{"compound": "Y3RhGa3Si2", "space_group": "#189", "method": "HSE06 hybrid DFT", "volume per atom [A^3/atom]": 19.0}
{"compound": "CoPt2NiSi2", "space_group": "R3m", "method": "SCAN+rVV10", "volume per atom [A^3/atom]": 13.2}
{"compound": "Cs2CaMgAs2", "space_group": "P-4m2", "method": "PET-OMat-S (machine-learned potential)", "volume per atom [A^3/atom]": 34.8}
{"compound": "Hf2RuZn", "space_group": "P4/mmm", "method": "OFR2", "volume per atom [A^3/atom]": 17.0}
{"compound": "MgPb3S2Se2", "space_group": "#160", "method": "r2SCAN meta-GGA", "volume per atom [A^3/atom]": 25.8}
{"compound": "LaNi2Ga", "space_group": "#166", "method": "DFT (PBEsol)", "volume per atom [A^3/atom]": 17.7}
{"compound": "Ni3Zn3Ge", "space_group": "R-3m", "method": "r2SCAN+rVV10", "volume per atom [A^3/atom]": 12.8}
{"compound": "LiZrRhSn", "space_group": "#216", "method": "HSE06 hybrid DFT", "volume per atom [A^3/atom]": 16.5}
{"compound": "Al4LaY", "space_group": "#216", "method": "DFT-LDA", "volume per atom [A^3/atom]": 20.4}
{"compound": "NbAsP", "space_group": "#12", "method": "r2SCAN0", "volume per atom [A^3/atom]": 16.8}
{"compound": "Nb2AuC", "space_group": "#166", "method": "optB88-vdW", "volume per atom [A^3/atom]": 15.2}
{"compound": "ZrTaRu2", "space_group": "#123", "method": "r2SCAN meta-GGA", "volume per atom [A^3/atom]": 16.5}
{"compound": "Sn3Si2C3", "space_group": "#42", "method": "TM", "volume per atom [A^3/atom]": 17.0}
{"compound": "CaNiSn", "space_group": "#129", "method": "DFT-LDA", "volume per atom [A^3/atom]": 21.1}
{"compound": "RhIn2", "space_group": "I4/mcm", "method": "MACE-MPA-0 (machine-learned potential)", "volume per atom [A^3/atom]": 20.7}
{"compound": "HfTaZn", "space_group": "#69", "method": "HSE06 hybrid DFT", "volume per atom [A^3/atom]": 18.0}
{"compound": "Pb3Sn3SeS5", "space_group": "Cm", "system": "+0.75% biaxial strain in the (100) plane", "method": "r2SCAN meta-GGA", "volume per atom [A^3/atom]": 27.8}
{"compound": "Be2Si2PSb3", "space_group": "#5", "method": "r2SCAN meta-GGA", "volume per atom [A^3/atom]": 22.3}
{"compound": "purple plague (AuAl2)", "space_group": "Fm-3m", "method": "r2SCAN meta-GGA", "volume per atom [A^3/atom]": 18.1, "measured": "volume 18.00 Å³/atom (diffraction)"}
{"compound": "In3GaBi4S4", "space_group": "#1", "method": "BEEF-vdW", "volume per atom [A^3/atom]": 32.9}
{"compound": "HfZrRh2P2", "space_group": "#160", "method": "DFT (PBEsol)", "volume per atom [A^3/atom]": 17.2}
{"compound": "chalcopyrite MgSiP2", "space_group": "I-42d", "method": "PET-MAD-S 1.6 (machine-learned potential)", "volume per atom [A^3/atom]": 21.0, "measured": "volume 20.65 Å³/atom (diffraction)"}
{"compound": "B3Al2As4Sb", "space_group": "#160", "method": "r2SCAN meta-GGA", "volume per atom [A^3/atom]": 18.2}
{"compound": "Cs2Se", "space_group": "Fm-3m", "method": "r2SCAN+D3(BJ)", "volume per atom [A^3/atom]": 49.1}
{"compound": "LaNi2Si", "space_group": "#166", "method": "vdW-DF2", "volume per atom [A^3/atom]": 18.8, "measured": "volume 17.63 Å³/atom (293 K, diffraction)"}
{"compound": "TiAuGa", "space_group": "#216", "system": "biaxially strained by -1.2% in the (001) plane", "method": "r2SCAN meta-GGA", "volume per atom [A^3/atom]": 18.3}
{"compound": "Ta2HfC3", "space_group": "#71", "method": "r2SCAN meta-GGA", "volume per atom [A^3/atom]": 11.5}
{"compound": "WPt2", "space_group": "Immm", "system": "+2% biaxial strain in the (001) plane", "method": "HSE12", "volume per atom [A^3/atom]": 15.4}
{"compound": "Si2GeSn", "space_group": "Pmm2", "method": "DFT-LDA", "volume per atom [A^3/atom]": 23.0}
{"compound": "TaTiSi2P2", "space_group": "#99", "method": "AM05", "volume per atom [A^3/atom]": 14.5}
{"compound": "RuIn3", "space_group": "#136", "system": "biaxially strained by -1% in the (110) plane", "method": "r2SCAN meta-GGA", "volume per atom [A^3/atom]": 22.2}
{"compound": "Zr5Ta", "space_group": "#189", "method": "DFT (PBEsol)", "volume per atom [A^3/atom]": 21.6}